Calculated properties

Crystal & Space group & System & expt. & Method & Remark & Result \\
\hline
ordered Sn₁.₅Ge₀.₅SiN₄ & Pm & under biaxial strain of -0.8% in the (010) plane & - & DFT-PBE & - & conduction-band effective mass 0.24 m0 \\
4H-ZnS & P63mc & - & ZnS (phase not stated): static permittivity 8.3 (300 K) & DFT-PBE & - & static dielectric constant 9 \\
Rb₂SeBr₆ & Fm-3m & cell parameters taken from K₂SeBr₆ & - & DFT-PBEsol & - & mean NN distance 2.808 angstrom; average distance from the Rb site to its 12 nearest neighbors 3.660 angstrom \\
ordered CsPbCl₁.₅I₀.₅Br & Pmm2 & under biaxial strain of +1% in the (001) plane & - & PBEsol0 & - & theoretical minimum direct band gap 2.952 eV \\
KLaHf₂O₆ & P4/mmm & - & - & DFT-r2SCAN & - & Hill shear modulus 101.6 GPa; aggregate Young's modulus Y (VRH) 257.2 GPa; C11 349.9 GPa; C12 76.30 GPa; C13 105.2 GPa \\
zirconium(IV) selenide & P-3m1 & -1.5% strain applied along the [11-20] axis & unstrained ZrSe2 (P-3m1): smallest direct gap 1.61 eV & DFT-HSE06 & doubtful: the step to a band edge, which was taken from another method's bands, may not hold here & theoretical minimum direct band gap 1.614 eV \\
ordered FeSe₀.₅Te₀.₅ & P4mm & (001) biaxial strain, ε∥ = -3.6%, ε⊥ = 0 & - & r²SCAN+rVV10 & - & net spin moment 1.2 μB/atom \\
BaSrHf2O6 & P4/mmm & - & - & DFT-r2SCAN & - & ρ_calc 7.965 g/cm³; mean NN distance 2.229 angstrom; unit-cell parameter a 4.134 angstrom; lattice constant c 8.268 angstrom; average distance from the Hf site to its 6 nearest neighbors 2.067 angstrom \\
Ca2Ge & Fm-3m & +3% biaxial strain in the (001) plane & - & PET-OMat-S (machine-learned potential) & - & energy relative to the unstrained structure 13.95 meV per atom; half-trace of the in-plane stress tensor (compression negative) 2.352 GPa \\
ZrSnTe₄ & - & isolated sheet, in-plane εxx = εyy = +1.6% & - & DFT-PBE & doubtful & density of states within about 0.2 eV of the Fermi energy 0.363 states/eV per atom \\
TaVN₂ & P-6m2 & - & - & DFT-r2SCAN & - & volume per atom 10 Å^3/atom \\
titanium orthosilicate & P2 & under biaxial strain of +2% in the (010) plane & - & DFT-PBE & - & longest Si bond length in the first coordination shell 1.641 angstrom; strain perpendicular to the (010) plane -1.321 % \\
ordered InSe₀.₇₅S₀.₂₅ & P3m1 & 17% unlike-species pairs, P3m1 ordering & - & HSE06@PBE & - & theoretical band gap 1.0 eV \\
CsKMnF₆ & F-43m & - & - & PBE0 & - & largest single-site spin moment (m_max) 2.884 μ_B \\
Ga₂AlN₃ & P3m1 & - & Ga2AlN3 (alloy, P63mc): band gap 4.09 eV (film, photoluminescence peak) & PBE0@PBE & - & theoretical minimum direct band gap 4.073 eV \\
TaMoCo₆ & P4/mmm & - & - & PET-OMat-S (machine-learned potential) & - & bulk elastic modulus 226 GPa \\